Simulation summary

Crystal  Space group  Case  experiment  Theory  Remark  Result
Cu6SnGe  P4/mmm  -  -  HSE  -  lowest Γ-point phonon frequency excluding acoustic modes (imaginary reported as negative) 86.76 cm^-1
magnesium zinc oxide (MgZn₂O₃)  P3m1, No. 156  -  MgZn2O3 (alloy, P63mc): band gap 3.99 eV (film, optical transmission)  OFR2  -  theoretical VBM–CBM gap 1.2 eV
pentacene  P1̄, No. 2  -  volume 9.68 Å³/atom (293 K, diffraction)  SevenNet-0+D3(BJ) (machine-learned potential)  -  average volume per atom 9 Å³ per atom
Al₃AsBi₄In₂  R3m, No. 160  at the lattice parameters of In₂Al₃AsSb₄  -  PET-MAD-S 1.6 (machine-learned potential)  -  Voigt–Reuss–Hill shear modulus 22.74 GPa; isotropic Young's modulus in the Voigt–Reuss–Hill (VRH) scheme 60.60 GPa; stiffness matrix element C11 95.81 GPa; stiffness matrix element C12 44.71 GPa; stiffness matrix element C13 38.97 GPa; stiffness matrix element C33 104.8 GPa
BrClCrFIn  Pmm2, No. 25  spin-unpolarized  -  GGA-PBEsol  -  average volume per atom 19 Å³ per atom
La₂Mg₂OSb₂  I4/mmm, No. 139  -  -  GGA-PBEsol  -  bulk modulus B 72 GPa
PbH3BrClF  Pnma  at 4 GPa  -  LDA  -  direction-averaged hole mass mh (harmonic mean) 0.866 m_e
CaGe4O9  C2  -1% biaxial strain in the (010) plane  -  r²SCAN  -  total energy per atom referenced to zero strain 2.080 meV per atom; average in-plane normal stress (+ tensile, − compressive) -2.398 GPa
SeTeZr  P3m1, No. 156  (0001)-plane biaxial strain: +2.4%, cell clamped out of plane  -  HSE  -  theoretical VBM–CBM gap 0.0 eV
ordered CdSe₀.₅Te₀.₅  P3m1, No. 156  under +3% shear between [0001] and [112̄0]  -  vdW-DF2  -  total energy per atom referenced to zero strain 0.913 meV per atom; τ_shear 0.274 GPa
β-indium monoselenide  -  P63/mmc starting geometry  -  r2SCAN+D3(BJ)  -  stiffness matrix element C33 33.09 GPa; stiffness matrix element C44 8.48 GPa; Poisson's ratio νH in the Hill approximation 0.268
strontium lead tin oxide (SrPbSn₂O₆)  I4̄2m, No. 121  (100) biaxial strain, ε = +1.5%  -  GGA-PBEsol  -  direction-averaged hole mass mh (harmonic mean) 1.247 m_e; median photon energy of the optical transitions 6.453 eV; total energy per atom referenced to zero strain 4.698 meV per atom; average in-plane normal stress (+ tensile, − compressive) 3.892 GPa
intermetallic Ni₂Ag₂In₅Bi  P3m1, No. 156  -  -  AM05  -  N(E) within ~0.2 eV of EF 0.475 states/eV per atom
ordered Sr₀.₇₅Ca₀.₂₅O  Cmmm, No. 65  -  -  GGA-PBEsol  -  ε(0) 21
Sc5In2N7  C2/m  C2/m order with 38% unlike pairs  -  HSEsol  -  theoretical direct band gap 2.202 eV
L21 AlCo₂Ta  -  (110) biaxial strain, ε = -2%  -  PBEsol+DMFT  -  maximum dynamically screened moment of a d shell in the paramagnetic state 0.435 Bohr magnetons; largest unscreened (instantaneous) d-shell local moment 1.436 Bohr magnetons; mass enhancement factor 1.763
intermetallic TaFe₆Ga  P4/mmm, No. 123  -  -  TM  doubtful: it includes the strain energy of another functional's geometry  heat of formation -0.1 eV/atom
intermetallic Mg₂Au₂Ga  Immm, No. 71  (010) biaxial strain, ε = +3%  -  mBEEF  -  average volume per atom 19 Å³ per atom
intermetallic Sc₆ZrTa  Pmm2, No. 25  -  -  rSCAN  -  theoretical VBM–CBM gap 0.0 eV
TaMnPtRh  I-4m2  -  -  HSE  -  net spin moment 0.0 μB/atom
Hg3CdS4  P-43m  -  -  TASK  -  photon energy at which the absorption coefficient reaches 10 μm⁻¹ 2.393 eV; reflectivity R(λ = 589 nm) 21.06 %; refractive index at 589 nm 2.633; absorption index k at 589 nm 0.379; refractive index at 193 nm 1.823; absorption index k at 193 nm 0.659
intermetallic NiAuPd₃Ga  P6̄m2, No. 187  -  -  LAK  doubtful: it includes the strain energy of another functional's geometry  heat of formation -0.1 eV/atom
gamma''-NbNi₃  -  -  volume 12.14 Å³/atom (diffraction)  r²SCAN  -  average volume per atom 12 Å³ per atom
SnSTe  I212121  -  -  r²SCAN  -  theoretical direct band gap 1.266 eV
CN₃Zr₄  Cmmm, No. 65  -  -  HSE  -  N(E) within ~0.2 eV of EF 0.241 states/eV per atom
Mn3AuN  P-4m2  -  -  PBEsol+SOC  -  net spin moment 0.0 μB/atom
Ag2HgGeS4  I-42m  -  -  GGA-PBEsol  -  bulk modulus B 66 GPa
intermetallic Ti₆AgIn  Pm3̄, No. 200  under 1.5 GPa  -  GGA-PBEsol  -  average volume per atom 17 Å³ per atom
intermetallic W₂IrRh₃Al₂  Fmm2, No. 42  -  -  r²SCAN  -  N(E) within ~0.4 eV of EF 0.314 states/eV per atom
NbS₃Se₅W₃  P3m1, No. 156  under 2 GPa  -  rev-vdW-DF2  -  N(E) within ~0.4 eV of EF 0.248 states/eV per atom
cobalt nickel boride (CoNiB₂)  Pmc2₁, No. 26  -  -  GGA-PBEsol  -  heat of formation -0.4 eV/atom
lutetium gallium oxide (LuGaO₃)  C2/m, No. 12  -  -  GGA-PBEsol  -  me* 0.33 m_e